Simulation summary

AlNbC2 (P3m1) by PET-OMat-S (machine-learned potential) → shear modulus (Hill average) 57.23 GPa, Young's modulus (Hill average) 155.5 GPa, elastic constant C11 274.9 GPa, elastic constant C12 208.7 GPa, elastic constant C13 106.7 GPa, elastic constant C33 272.9 GPa
wurtzite InP (P63mc) by PBE → shear modulus (Hill average) 31.07 GPa, Young's modulus (Hill average) 79.41 GPa, elastic constant C11 104.6 GPa, elastic constant C12 42.33 GPa, elastic constant C13 30.53 GPa [lab value: InP (F-43m): shear modulus = 33 GPa, Young's modulus = 89 GPa]
InGaTe2 (R3m) by PBEsol+D3(BJ) → shear modulus (Hill average) 21.11 GPa, Young's modulus (Hill average) 53.56 GPa, elastic constant C11 70.84 GPa, elastic constant C12 24.91 GPa, elastic constant C13 23.69 GPa, elastic constant C33 61.62 GPa
indium antimonide (InSb), cell parameters taken from GaSb by PBEsol+D3(BJ) → shear modulus (Hill average) 14.90 GPa, Young's modulus (Hill average) 42.74 GPa, elastic constant C11 120.1 GPa, elastic constant C12 102.7 GPa, elastic constant C44 21.40 GPa [lab value: unstrained InSb (F-43m): shear modulus = 23 GPa (isotropic average); unstrained InSb (ZnS type, F-43m): C11 = 67.2 GPa (single crystal, adiabatic); unstrained InSb (cubic, F-43m): C44 = 30.2 GPa (single crystal, 298 K); unstrained InSb (zincblende, F-43m): Young's modulus = 61.9 GPa (isotropic polycrystal average), C12 = 36.7 GPa (298 K)]
Pb4S2SeTe (Cmmm) by PBE → shear modulus (Hill average) 28.14 GPa, Young's modulus (Hill average) 70.39 GPa, Poisson's ratio (Hill average) 0.251, longitudinal speed of sound in a polycrystal 3.357 km/s, transverse speed of sound in a polycrystal 1.936 km/s, elastic Debye temperature 205.1 K
yttrium orthoaluminate (YAlO3) (Imma) by SevenNet-0 (machine-learned potential) → shear modulus (Hill average) 86.59 GPa, Young's modulus (Hill average) 224.2 GPa, Poisson's ratio (Hill average) 0.295, longitudinal speed of sound in a polycrystal 7.553 km/s, transverse speed of sound in a polycrystal 4.075 km/s, elastic Debye temperature 619.7 K [lab value: YAlO3 (Pnma): longitudinal speed of sound = 8.13 km/s (at room temperature, from the elastic moduli and density); YAlO3 (perovskite structure, Pnma): transverse speed of sound = 4.57 km/s (polycrystal)]
Be3ZnS2Se2 (P3m1) by MACE-MPA-0 (machine-learned potential) → shear modulus (Hill average) 42.62 GPa, Young's modulus (Hill average) 108.6 GPa, elastic constant C11 136.2 GPa, elastic constant C12 53.52 GPa, elastic constant C13 42.05 GPa, elastic constant C33 176.7 GPa
Hf2SeS (Imm2) by PET-MAD-S 1.6 (machine-learned potential) → shear modulus (Hill average) 81.26 GPa, Young's modulus (Hill average) 203.1 GPa, Poisson's ratio (Hill average) 0.249, longitudinal speed of sound in a polycrystal 4.769 km/s, transverse speed of sound in a polycrystal 2.755 km/s, elastic Debye temperature 346.5 K
NbMoCN (P3m1) by PET-MAD-S 1.6 (machine-learned potential) → shear modulus (Hill average) 152.1 GPa, Young's modulus (Hill average) 383.6 GPa, elastic constant C11 483.5 GPa, elastic constant C12 226.9 GPa, elastic constant C13 104.8 GPa, elastic constant C33 569.4 GPa
InBAs2 (P-4m2) by PET-OMAD-S (machine-learned potential) → shear modulus (Hill average) 37.72 GPa, Young's modulus (Hill average) 97.76 GPa, elastic constant C11 116.7 GPa, elastic constant C12 54.11 GPa, elastic constant C13 59.42 GPa, elastic constant C33 143.5 GPa
NaAsSe2 (R-3m) by SevenNet-l3i5+D3(BJ) (machine-learned potential) → shear modulus (Hill average) 22.76 GPa, Young's modulus (Hill average) 58.53 GPa, elastic constant C11 87.91 GPa, elastic constant C12 31.49 GPa, elastic constant C13 27.67 GPa, elastic constant C33 64.95 GPa
HfNb3Mo2C3 (P3m1) by PET-OMat-S (machine-learned potential) → shear modulus (Hill average) 89.01 GPa, Young's modulus (Hill average) 233.9 GPa, elastic constant C11 380.7 GPa, elastic constant C12 112.7 GPa, elastic constant C13 132.7 GPa, elastic constant C33 369.7 GPa
w-boron nitride (P63mc) by LDA → shear modulus (Hill average) 405.3 GPa, Young's modulus (Hill average) 905.4 GPa, elastic constant C11 980.0 GPa, elastic constant C12 137.3 GPa, elastic constant C13 57.07 GPa [lab value: BN (cubic, F-43m): shear modulus = 409 GPa (isotropic average); BN (hexagonal, P63/mmc): Young's modulus = 85.5 GPa (ceramic, 298 K, hot-pressed, parallel to pressing direction)]
Fe2NCl (P3m1) by PET-OMat-S (machine-learned potential) → shear modulus (Hill average) 34.09 GPa, Young's modulus (Hill average) 87.79 GPa, elastic constant C11 151.2 GPa, elastic constant C12 90.81 GPa, elastic constant C13 23.75 GPa, elastic constant C33 90.52 GPa
t-tellurium by LAK (remark: doubtful: it relaxed to a cell whose proportions differ from the given one's by over 8%) → shear modulus (Hill average) 6.90 GPa, Young's modulus (Hill average) 17.75 GPa, elastic constant C11 16.03 GPa, elastic constant C12 7.13 GPa, elastic constant C13 12.83 GPa [lab value: shear modulus = 16 GPa (trigonal), Young's modulus = 41.4 GPa, C11 = 34.4 GPa (trigonal, single crystal, 298 K), C12 = 9 GPa (single crystal, 293 K, ultrasonic), C13 = 25 GPa (trigonal, adiabatic)]
CsSr4 (R-3m) by PET-OMAD-S (machine-learned potential) → shear modulus (Hill average) 4.69 GPa, Young's modulus (Hill average) 11.91 GPa, elastic constant C11 17.66 GPa, elastic constant C12 5.73 GPa, elastic constant C13 2.50 GPa, elastic constant C33 20.77 GPa
HfZr2CN2 (P-3m1) by MACE-MPA-0 (machine-learned potential) → shear modulus (Hill average) 159.8 GPa, Young's modulus (Hill average) 397.9 GPa, elastic constant C11 473.3 GPa, elastic constant C12 158.3 GPa, elastic constant C13 161.4 GPa, elastic constant C33 431.9 GPa
NiSn3P4 (I-42m) by MACE-MPA-0 (machine-learned potential) → shear modulus (Hill average) 15.43 GPa, Young's modulus (Hill average) 43.04 GPa, elastic constant C11 86.04 GPa, elastic constant C12 59.44 GPa, elastic constant C13 60.46 GPa, elastic constant C33 79.09 GPa
MgGeN2 (P3m1) by LDA → shear modulus (Hill average) 78.48 GPa, Young's modulus (Hill average) 199.3 GPa, elastic constant C11 266.9 GPa, elastic constant C12 100.2 GPa, elastic constant C13 65.36 GPa
TaVFe2 (P4/mmm) by PET-OMat-S (machine-learned potential) → shear modulus (Hill average) 74.82 GPa, Young's modulus (Hill average) 200.8 GPa, elastic constant C11 361.4 GPa, elastic constant C12 101.1 GPa, elastic constant C13 167.7 GPa, elastic constant C33 306.9 GPa
Al4As3Sb (P3m1) by SevenNet-l3i5+D3(BJ) (machine-learned potential) → shear modulus (Hill average) 26.43 GPa, Young's modulus (Hill average) 69.72 GPa, elastic constant C11 100.4 GPa, elastic constant C12 46.98 GPa, elastic constant C13 42.01 GPa, elastic constant C33 115.0 GPa
MgCdZnO3 (P3m1) by MACE-MPA-0 (machine-learned potential) → shear modulus (Hill average) 58.44 GPa, Young's modulus (Hill average) 154.7 GPa, elastic constant C11 227.4 GPa, elastic constant C12 105.6 GPa, elastic constant C13 96.79 GPa, elastic constant C33 259.8 GPa
Zn6SnO8 (Fm-3m) by PBE+U → shear modulus (Hill average) 59.62 GPa, Young's modulus (Hill average) 156.0 GPa, elastic constant C11 196.2 GPa, elastic constant C12 105.9 GPa, elastic constant C44 71.80 GPa
Co11Pd3 (P3m1) by EAM (force field) → shear modulus (Hill average) 57.19 GPa, Young's modulus (Hill average) 155.1 GPa, elastic constant C11 257.9 GPa, elastic constant C12 158.0 GPa, elastic constant C13 122.8 GPa, elastic constant C33 290.5 GPa